B3Al5N8 [Pm] by PBE (remark: doubtful: it includes the strain energy of another functional's geometry) => formation energy -1.04 eV atom⁻¹
hcp Pd [P63/mmc] by PBEsol (remark: doubtful) => D(E) averaged from about 0.2 eV below to about 0.2 eV above EF 2.342 states/eV per atom
barium copper fluoride (BaCuF4) [Cmc21] by rSCAN (remark: doubtful: so small a gap may close between the k-points) => computed band gap Eg 0.05 eV
YNbSe2Te2 [P-6m2] by r²SCAN+D3(BJ) => formation energy -0.93 eV atom⁻¹
Hg2AsF [R3m], external pressure of 4 GPa by PBE => D_calc 10.22 g cm⁻³, mean distance to the closest neighbouring atom 2.536 Å, smallest first-neighbour distance of arsenic 2.559 Å, first-shell As bond distance (max.) 2.648 Å, (V − V0)/V0 -25.04 %
B2 cobalt aluminide by PBE (remark: doubtful) => average vF 2.929 10⁵ m/s
full-Heusler MnPd2Sb by PBE => D(E) averaged from about 0.4 eV below to about 0.4 eV above EF 0.452 states/eV per atom, electron spin polarization in an energy window around EF -10.41 %, maximum atom-resolved spin moment 4.044 Bohr magnetons [experimental value: ordered moment = 4.4 μB (for Mn, magnetic and neutron diffraction study)]
thulium iron silicide (Tm3Fe2Si3) [Cmcm] by PBE => V/N 17.6 Å³/atom
CoFe intermetallic [R-3m] by PET-OMat-S (machine-learned potential) => formation energy 0.06 eV atom⁻¹
titanium molybdenum nitride (Ti5MoN6) [C2/m], under uniaxial strain of -1.2% in the [001] direction by GFN1-xTB (tight binding) => energy difference ΔE with respect to the unstrained lattice 0.619 meV atom⁻¹, uniaxial normal stress (compression negative) -1.987 GPa
In4N2PSb [Cm], (001) biaxial strain, ε = +2% by r²SCAN+SOC => D(E) averaged from about 0.2 eV below to about 0.2 eV above EF 0.197 states/eV per atom
scandium yttrium aluminum nitride (ScY2AlN4) [P-42m] by SevenNet-l3i5+D3(BJ) (machine-learned potential) => bulk modulus 132 GPa
magnesium tin nitride [P3m1] by PBE (remark: doubtful) => elastic stiffness constant C44 48.85 GPa, νH 0.287, longitudinal acoustic velocity (polycrystalline average) 6.208 km/s, vt (polycrystal) 3.394 km/s, θD from the mean sound velocity 462.7 K
KTaO3 [Pm-3m], -3% biaxial strain in the (001) plane, other dimensions held by PBE (remark: doubtful) => directionally averaged hole effective mass (harmonic mean) 1.447 m_0
cubic perovskite lanthanum aluminate, under uniaxial strain of -1.5% in the [111] direction by PBEsol => V/N 10.6 Å³/atom [experimental value: unstrained LaAlO3 (Pm-3m): volume = 11.11 Å³/atom (diffraction)]
In4TeSe2S [Fmm2] by r2SCAN => formation energy -0.51 eV atom⁻¹